Q: What does ensemble Monte Carlo (on r2SCAN's valleys corrected by HSE06) give for famatinite-type In0.25Ga0.75P?
A: The (v_peak − vd(2E_peak))/v_peak for electrons is 8 %, the maximum of the electron velocity–field curve is 0.94 10⁷ cm/s, the applied field needed to bring electrons to 90% of their highest drift velocity is 48 kV/cm, the electron drift mobility in the field direction from Monte Carlo simulation is 750 cm²/(V s), the ensemble-averaged electron energy at a field strength of 100 kV/cm is 0.209 eV and the electron v_avg from x = 0 to 50 nm under an applied field of 100 kV/cm is 1.15 10⁷ cm/s.

Task: estimate the r2SCAN+rVV10 result for rhombohedral HgIn [#166] (spin-restricted).
Answer: calculated bandgap 0.0 eV
Experiment gives HgIn (R-3m) a band gap of 0 eV (a metal, no gap).

Q: What does PBEsol, for the best-conducting or the mean polarisation give for tetragonal RbNi4As3 [#123] (wavelength: 633, thickness: 10) (remark: above a zero of ε1 at 3.75 eV that is too damped to count)?
A: The first plasmon energy Ep (best-conducting or mean polarisation) is 13.57 eV.

Q: What does r2SCAN+rVV10 give for Cu3SiTe4 [I-42m]?
A: The electron mean free path–resistivity product λρ_0 is 24.2 10⁻¹⁶ Ω m², the (ρλ)_min (best transport axis) is 23.4 10⁻¹⁶ Ω m², the resistivity scaling figure of merit ρ0 × λ (worst axis) is 26.0 10⁻¹⁶ Ω m² and the majority-minus-minority spin polarisation of the current is 0.00 %.

Q: What does HSE06's gap, shifted by Allen-Heine-Cardona theory (r2SCAN) and a learned potential's expansion (of a structure that only it relaxed) give for chalcopyrite ZnSnP2?
A: The renormalized bandgap at 300 K with phonons from r²SCAN is 1.58 eV.

Q: What does r²SCAN give for rhombohedral LiTaTeO6 [#146]?
A: The D_calc is 6.71 g/cm³, the E_hull (compound itself excluded from the hull) is -18 meV per atom and the cohesion energy is 5.29 eV per atom.

Task: estimate the r2SCAN+rVV10 result for the (-111) surface of triclinic P4O7S [#2].
Answer: E_surf 0.2 J/m2

Q: What does r2SCAN+U give for ScTiVO4 [P41]?
A: The magnetic moment per atom is 0.0 Bohr magnetons per atom.

Q: What does HISS give for wurtzite-derived Zn3MoN4?
A: The band gap calculated with HISS is 3.79 eV and the offset of the lowest direct gap above the band gap calculated with HISS is 0.27 eV.

Task: estimate the anisotropic Eliashberg theory in r2SCAN result for orthorhombic Ti3NbC4 [#65].
Answer: superconducting transition temperature from anisotropic Eliashberg theory in r2SCAN, including any correction for spin-orbit coupling 0.9 K

Task: estimate the r2SCAN, from the Fermi surface result for hexagonal ZrAl3C3 [#194].
Answer: average plasma frequency ωp 4.24 eV

Task: estimate the r²SCAN result for the (110) surface of orthorhombic LuZrGe4 [#38].
Answer: workfunction 4.0 eV

Task: estimate the r²SCAN result for monoclinic Sc3Te2S2 [#12].
Answer: bulk modulus 60 GPa

Q: What does r²SCAN give for IrPt4 [R-3m]?
A: The formation energy from the elements is 0.0 eV per atom.

Task: estimate the r²SCAN result for the (110) surface of La2Cu2Al [C2/c].
Answer: workfunction 2.3 eV

Task: estimate the r2SCAN0 result for monoclinic Ba2O(SeO4) [#12].
Answer: total (electronic + ionic) dielectric constant 11